Simulation summary

Crystal; Symmetry; Case; Functional; Remark; Result; experiment
La₃Rh₂CdGa₂; Amm2, No. 38; -; LDA; -; wavenumber of the lowest-lying optical phonon at the Brillouin zone centre (negative if imaginary) 36.17 cm-1; -
AlScPt₂Ga₂; P3̄m1, No. 164; -; RPA@r²SCAN; -; heat of formation -0.84 eV per atom; -
K₃TaSeTe₃; R3m, No. 160; uniaxially strained by +1% along [0001]; revM11; -; calculated smallest direct gap 6.270 eV; -
Al₈Sn; I4/mmm, No. 139; -; HSE; -; wavenumber of the lowest-lying optical phonon at the Brillouin zone centre (negative if imaginary) 66.66 cm-1; -
ErIrSi3; I4mm; +1.6% uniaxial strain along [001], other dimensions held; r²SCAN; -; "average DOS within approximately ±0.2 eV of the Fermi level 1.106 states/eV per atom; spin polarisation of the electronic states near the Fermi level -79.41 %; max. atomic spin moment m_s 2.559 μ_B; strain energy per atom 3.191 meV/atom; σ (uniaxial, tension positive) 3.826 GPa"; -
Fe6BSi2; P-62m; -1.5% biaxial strain in the (0001) plane; r²SCAN; -; "average DOS within approximately ±0.2 eV of the Fermi level 0.370 states/eV per atom; spin polarisation of the electronic states near the Fermi level -54.30 %; max. atomic spin moment m_s 2.495 μ_B; strain energy per atom 5.175 meV/atom; half-trace of the in-plane stress tensor (compression negative) -5.166 GPa"; -
TiNb₃Co₇Cu; R3m, No. 160; -; MACE-MPA-0 (machine-learned potential); -; heat of formation -0.16 eV per atom; -
CrPt₄; I4/m, No. 87; using the CrRh₄ cell parameters; EV93; -; average DOS within approximately ±0.2 eV of the Fermi level 1.113 states/eV per atom; -
FeIn₄; Im3̄m, No. 229; -; GGA-PBEsol; -; "spin polarisation of the electronic states near the Fermi level 46.94 %; max. atomic spin moment m_s 1.786 μ_B"; -
TiCuAg3Al; Amm2; -; SOGGA; -; calculated E_gap 0.00 eV; -
Cd₂Hg₂Se₃S; Pm, No. 6; using the Mg₂Hg₂Se₃S cell parameters; HSE; -; "⟨d_NN⟩ 2.567 angstrom; average of the 4 shortest interatomic distances from the Cd site 2.599 angstrom"; -
CuCN; P6mm, No. 183; -; HSE; -; cell volume per atom 18.5 A^3/atom; -
CrCl3; Pm-3m; on the lattice of MoCl3; r²SCAN; -; "⟨d_NN⟩ 2.387 angstrom; average of the 6 shortest interatomic distances from the Cr site 2.387 angstrom"; -
CoPtNi₄Si₆; Pmm2, No. 25; -; optB86b-vdW; -; average DOS within approximately ±0.4 eV of the Fermi level 0.252 states/eV per atom; -
Ti₆GaSi; P6̄m2, No. 187; -; HSE; -; average DOS within approximately ±0.2 eV of the Fermi level 0.396 states/eV per atom; -
Ti₂WPt₃; P3m1, No. 156; at p = 6 GPa; r²SCAN-L; -; calculated E_gap 0.00 eV; -
CaRuO4; I41/a; -; GGA-PBEsol; not the ground state; total magnetic moment per atom 0.31 μB per atom; -
IrCo3; Imm2; -; GGA-PBEsol; -; total magnetic moment per atom 1.24 μB per atom; -
Al₅N₂As₂Sb; R3m, No. 160; -; PET-OMAD-S (machine-learned potential); -; "G_VRH 28.63 GPa; Hill Young's modulus E_H 76.41 GPa; elastic stiffness c11 96.75 GPa; elastic stiffness c12 48.05 GPa; elastic stiffness c13 65.78 GPa; elastic stiffness c33 184.6 GPa"; -
MnFe₂Al; P4/mmm, No. 123; -; PET-OMat-S (machine-learned potential); without LO-TO splitting; highest Γ-point phonon frequency 371 cm-1; -
NbPd; P2/m; -; LDA; doubtful: it includes the strain energy of another functional's geometry; heat of formation -0.33 eV per atom; -
HfMnRhFe; P4/nmm, No. 129; -; r²SCAN; -; total magnetic moment per atom 1.14 μB per atom; -
MgGeS₃; Pnma, No. 62; -; r²SCANh; -; calculated E_gap 1.09 eV; -
PdO₂F; C222₁, No. 20; -; GGA-PBEsol; -; cell volume per atom 11.4 A^3/atom; -
Nb3B2; P4/mbm; +1% uniaxial strain along [110]; GGA-PBEsol; -; "average DOS within approximately ±0.2 eV of the Fermi level 0.262 states/eV per atom; strain energy per atom 1.419 meV/atom; σ (uniaxial, tension positive) 4.096 GPa"; -
B1 ZnSe; -; at p = 2 GPa; PET-MAD-S 1.6 (machine-learned potential); -; cell volume per atom 18.3 A^3/atom; ZnSe (F-43m) at ambient pressure: volume 22.76 Å³/atom (diffraction)
Ca₂PtCuAl₄; Amm2, No. 38; -; GGA-PBEsol; without LO-TO splitting; highest Γ-point phonon frequency 337 cm-1; -
CdHg3Zn3S7; R3m; -; Stillinger-Weber (force field); -; cell volume per atom 22.7 A^3/atom; -
VW₃S₄Te₄; P3m1, No. 156; -; r²SCAN+rVV10; -; total magnetic moment per atom 0.09 μB per atom; -
PuSbTe; P4/nmm; -; r²SCAN; -; cell volume per atom 29.0 A^3/atom; -
LaCdIn₂Al₄; P4/mmm, No. 123; uniaxially strained by +1.5% along [110]; r²SCAN; -; "length of lattice vector a 4.813 angstrom; c lattice constant 8.057 angstrom; ρ 5.241 g/cm^3; ⟨d_NN⟩ 2.835 angstrom; shortest bond length from La to its first coordination sphere 3.594 angstrom; maximum first-shell bond length around lanthanum 4.029 angstrom"; -
Mn₄FeNi₃; Pmmm, No. 47; uniaxially strained by +2% along [010]; SevenNet-0 (machine-learned potential); -; "strain energy per atom 2.319 meV/atom; σ (uniaxial, tension positive) 3.110 GPa"; -